| Compound | Space group | Case | lab value | Functional | Remark | Result |
|---|---|---|---|---|---|---|
| W2Mo5Co | #47 | - | - | PET-OMat-S (machine-learned potential) | - | lowest optical-branch frequency at the BZ center (negative for an imaginary mode) 83.04 cm-1 |
| Zr6GeSb2 | #190 | - | - | r²SCAN-L | doubtful: it includes the strain energy of another functional's geometry | relative energy taking the P-62m atomic ordering with 50% unlike-species pairs as zero 80.07 meV per atom |
| Ba2RuZnO6 | Fm-3m | - | - | PBEsol+SOC | not the ground state | net magnetization 0.20 μ_B/atom |
| PbHg2Zn3Se6 | #25 | in the unit cell of CdHg2Zn3Se6 | - | Hartree-Fock | - | E_onset (α = 10 μm⁻¹) 7.115 eV; R at 589 nm 12.52 %; RI at 589 nm 2.095; optical extinction coefficient at a wavelength of 589 nm 0.000; RI at 193 nm 2.557; optical extinction coefficient at a wavelength of 193 nm 0.000 |
| BeCd2Te3 | #36 | - | - | DD-r²SCANH | - | computed direct gap Eg,dir 2.518 eV; median energy of optical transitions 5.465 eV |
| LaVO4 | I41/a | - | LaVO4 (P21/c): volume 13.91 Å³/atom (diffraction) | revPBE0 | - | atomic volume 13.6 A^3/atom |
| Sr2La2NiW2O12 | R-3m | at 10 GPa | - | HSE | - | computed band gap 3.82 eV |
| Ni2SiO4 | Fd-3m | - | Ni2SiO4 (Pnma): ordered moment 2.03 μB (for Ni, 2 K, neutron powder diffraction) | HSEsol | - | max. atomic spin moment ms 1.702 Bohr magnetons |
| Co4CuIn | #216 | - | - | MACE-MPA-0 (machine-learned potential) | - | G_Hill 49.64 GPa; Hill-averaged Young's modulus 134.3 GPa; stiffness matrix element C11 211.5 GPa; stiffness matrix element C12 123.1 GPa; stiffness matrix element C44 53.62 GPa; νH 0.353 |
| hafnium(IV) sulfide (HfS2) | #166 | - | - | DFT-LDA | - | atomic volume 21.0 A^3/atom |
| Cd2SnPbP3As | P1 | - | - | GGA-PBEsol | - | atomic volume 26.5 A^3/atom |
| Pb4HfZr3S12 | #6 | - | - | v2-sregTM | - | computed band gap 1.46 eV |
| Cu3In | Fm-3m | - | - | mBEEF | - | DOS within ~0.2 eV of EF 0.258 states/eV per atom; Fermi-surface average of vF 12.84 10⁵ m/s |
| C7H10O5 | #4 | under 3 GPa | - | DFT-LDA | - | computed band gap 4.04 eV |
| Li2BaCd2Ge2 | R-3m | -1% uniaxial strain along [1-100] | - | CHGNet 0.3.0 (machine-learned potential) | - | atomic volume 23.7 A^3/atom |
| GdNiO2 | #123 | - | - | mBEEF | - | net magnetization 1.99 μ_B/atom |
| TiFe2Si3 | #65 | - | - | r²SCAN | - | atomic volume 13.9 A^3/atom |
| HP1-silicon(IV) sulfide | - | +1.2% shear, axes [010] and [100] | - | TASK | - | orientationally averaged effective hole mass (harmonic average) 1.954 mₑ |
| Zr2MoSi2 | #127 | - | - | PET-OMAD-S (machine-learned potential) | - | bulk modulus K 156 GPa |
| Cs2InH4F | #123 | - | - | SevenNet-0 (machine-learned potential) | - | G_Hill 10.12 GPa; Hill-averaged Young's modulus 25.08 GPa; stiffness matrix element C11 25.87 GPa; stiffness matrix element C12 6.21 GPa; stiffness matrix element C13 8.74 GPa; stiffness matrix element C33 54.32 GPa |
| CrCo2PdN | P4/mmm | +1.6% uniaxial strain along [001] | - | PBEsol+DMFT | - | largest screened d-shell local moment in the paramagnetic phase 3.281 Bohr magnetons; largest instantaneous d-shell moment m_inst 3.575 Bohr magnetons |
| stannous selenide (SnSe) | #221 | - | SnSe (Pnma): formation enthalpy -91 kJ/mol | SCAN+rVV10 | - | formation energy per atom -0.08 eV atom⁻¹ |
| Y2Pt3PdSn2 | #156 | - | - | HSE | without LO-TO splitting | maximum zone-center phonon frequency (no LO-TO splitting) 183 cm-1 |
| IrPd7 | Fm-3m | - | - | HSE | - | atomic volume 14.7 A^3/atom |
| MgLi3 | #221 | - | - | DFT-LDA | - | lowest optical-branch frequency at the BZ center (negative for an imaginary mode) 239.4 cm-1 |
| C2H7N3O2 | #2 | under 4 GPa | - | rev-vdW-DF2 | - | orientationally averaged effective hole mass (harmonic average) 2.743 mₑ |
| Pd2Pt6Si | #71 | uniaxial strain ε = -1.5% along [010] | - | PET-MAD-S 1.6 (machine-learned potential) | - | atomic volume 14.9 A^3/atom |
| ZnHg4Se2Te3 | #119 | +1% (001) biaxial strain | - | SOGGA | - | atomic volume 30.7 A^3/atom |
| lead zirconate titanate 50/50 (Pb2ZrTiO6) | #123 | - | - | WC | - | atomic volume 13.1 A^3/atom |
| Ga2TeSe | #187 | - | - | rev-vdW-DF2 | - | formation energy per atom -0.42 eV atom⁻¹ |
| SrCuSF | #129 | uniaxial strain ε = -2.4% along [001] | unstrained SrCuSF (P4/nmm): band gap 3.1 eV | M08-SO | - | computed direct gap Eg,dir 5.434 eV; median energy of optical transitions 10.59 eV |
| C2H4As4 | #9 | - | - | HSE06+D3(BJ) | - | CBM effective mass 0.68 mₑ |